Computed values

compound	symmetry	case	theory	remark	result	measured
Hf2TlC	P63/mmc	-	r2SCAN	-	ΔE_f -0.7 eV atom⁻¹	-
cubic O3RbTa	-	-	r2SCAN	-	atomic volume 13 A^3/atom	O3RbTa (C2/m): volume 16.53 Å³/atom (diffraction)
Co2Fe	P-3m1	-	r2SCAN	-	mass density 8.63 g/cm^3; E_hull (compound itself excluded from the hull) 166 meV per atom; crystal binding energy relative to isolated atoms 4.67 eV atom⁻¹; DOS at E_F 0.69 per eV per atom	-
O6ScY3	Ia-3	-	r²SCAN0	-	ΔE_f -3.9 eV atom⁻¹	-
ordered Mg0.8Zn0.2S	R3m	-	HSE06	-	calculated lowest direct bandgap 3.90 eV; mass density 2.42 g/cm^3; E_hull (compound itself excluded from the hull) 23 meV per atom	-
ordered Hg0.125Cd0.875S2	R-3	-	r²SCAN+rVV10	-	net magnetization 0.0 μB/atom	-
Pb2Re2O9	I-4	(130) surface	r2SCAN	perhaps lowered by a distortion	surface energy 0.3 J m⁻²	-
(114) AsB3CuSr surface	I4/mmm	-	r2SCAN	-	surface energy 1.1 J m⁻²	-
(100) Ge2O6Sn surface	C2/c	-	r2SCAN	-	surface energy 0.9 J m⁻²	-
BiCs2O6V	P21/m	-	HSE06	-	calculated lowest direct bandgap 3.28 eV	-
MgO6TiW	R3	-	r2SCAN	-	ε_s 30	-
rhodonite (MnO3Si)	-	-	r²SCAN+U	-	incompressibility 102 GPa	MnO3Si (clinopyroxene P21/c): bulk modulus 102 GPa
Al4O12Si3	C2/m	-	r2SCAN	-	incompressibility 235 GPa	-
Ba2P2Zn	Ibam	carriers: both	HSE06	-	hole Fermi surface complexity factor (HSE06) 11.7; assured hole Fermi surface complexity factor (HSE06) 10.6; minimum vertical separation between the two highest valence bands near the VBM (HSE06) 0.04 eV; HSE06 mean effective mass m* of the heavier charge carrier 0.55 m_0	-
Al2Bi2Sr	R-3m	-	HSE06+D3	-	atomic volume 30 A^3/atom	-
Cs2Sr2SbAsO6	P3	-	r2SCAN	-	κ_lat along the a axis at 300 K from the phonon Boltzmann equation in r2SCAN 1.69 W m-1 K-1; lattice thermal conductivity along the b axis at 300 K (BTE, r2SCAN) 1.69 W m-1 K-1; phonon thermal conductivity along the c axis at 300 K from r2SCAN Boltzmann transport calculations 0.59 W m-1 K-1; r2SCAN BTE mean free path Λ_50 at 50% thermal conductivity accumulation at 300 K 18.2 nm; isotopically pure average lattice thermal conductivity at 300 K (r2SCAN, BTE) 1.32 W m-1 K-1; proportion of heat-carrying phonon scattering due to four-phonon interactions in an r2SCAN BTE calculation at 300 K 10.9 %	-
H4Mg3O	P-3m1	temperature: 300	r²SCAN+rVV10	-	proportion of heat-carrying phonon scattering due to four-phonon interactions in an r2SCAN BTE calculation at 300 K 6.0 %; r2SCAN BTE mean free path Λ_50 at 50% thermal conductivity accumulation at 300 K 25.3 nm	-
Ge7Y3	Cmmm	-	r2SCAN	-	incompressibility 79 GPa	-
Ga3Mo4SSe10	P321	-	r²SCAN+rVV10	-	calculated lowest direct bandgap 1.52 eV	-
YN	F-43m	temperature: 300	HSE06	-	lattice contribution to the thermal conductivity at 300 K, maximum over all directions (Boltzmann transport, HSE06) 72.28 W m-1 K-1; mean lattice contribution to the thermal conductivity at 300 K with all elements monoisotopic (Boltzmann equation, HSE06) 72.29 W m-1 K-1; 4ph share of the total scattering rate of heat-carrying phonons at 300 K (HSE06 phonon BTE) 2.5 %; cutoff MFP giving half of the total lattice thermal conductivity at 300 K by the BTE with the HSE06 hybrid functional 99.2 nm; a-axis lattice thermal conductivity at 300 K (BTE, HSE06) 72.28 W m-1 K-1; κ_L along b at 300 K (BTE, HSE06) 72.28 W m-1 K-1	-
BeGeK2S4	C2	-	r2SCAN	-	mass density 2.37 g/cm^3; E_hull (compound itself excluded from the hull) 31 meV per atom; crystal binding energy relative to isolated atoms 3.76 eV atom⁻¹	-
SbTe4	R-3m	-	r²SCAN, from the Fermi surface	-	average plasma frequency (r2SCAN) 7.47 eV	-
LiO2	Cmc21	-	r2SCAN	the magnetic order is undecided	net magnetization 0.3 μB/atom	-
C18Si17	R3	-	r2SCAN	-	r2SCAN electronic dielectric constant 6.66	-
Li2CaO2	P-3m1	-	r2SCAN	-	atomic volume 10 A^3/atom	-
ordered Mg0.75Zn0.25O	Pm-3m	-	HSE06	-	calculated E_gap 4.3 eV	-
GeSe6Si2	C2/c	-	HSEsol	-	calculated lowest direct bandgap 2.07 eV; calculated band gap with SOC 2.07 eV; mass density 4.33 g/cm^3; E_hull (compound itself excluded from the hull) 70 meV per atom	-
Al2CuNaTe4	Pc	-	DD-RSH-CAM with spin-orbit coupling	-	calculated E_gap 2.7 eV	-
BiSiTe3	R-3	temperature: 900, bands: hse06, carriers: holes, doping: 19	perturbation theory (r²SCAN)	-	clamped-ion permittivity ε_∞ used for AMSET transport calculations 13.1	-
S2Sn	I-42d	-	HSE06+D3	-	ΔE_f -0.4 eV atom⁻¹	S2Sn (P-3m1): formation enthalpy -154 kJ/mol (298 K)
ordered In0.25Al0.75Sb	P-43m	-	Boltzmann equation in r²SCAN+rVV10	-	coherence fraction κ_C/(κ_P + κ_C) at 300 K from r2SCAN BTE calculations 0.64 %; lattice thermal conductivity anisotropy ratio κ_max/κ_min at 300 K (BTE, r2SCAN) 1.00; smallest principal value of the lattice thermal conductivity tensor at 300 K from the Boltzmann transport equation with r²SCAN 20.96 W m-1 K-1; mean relative phonon linewidth at 300 K (dispersion-corrected r2SCAN) 0.4 %; isotropic average of the lattice thermal conductivity tensor at 300 K (Boltzmann transport, r2SCAN meta-GGA) 20.96 W m-1 K-1	-
CaMgAg5	I-4m2	-	r2SCAN	-	resistivity ρ at 300 K 7 micro-ohm cm	-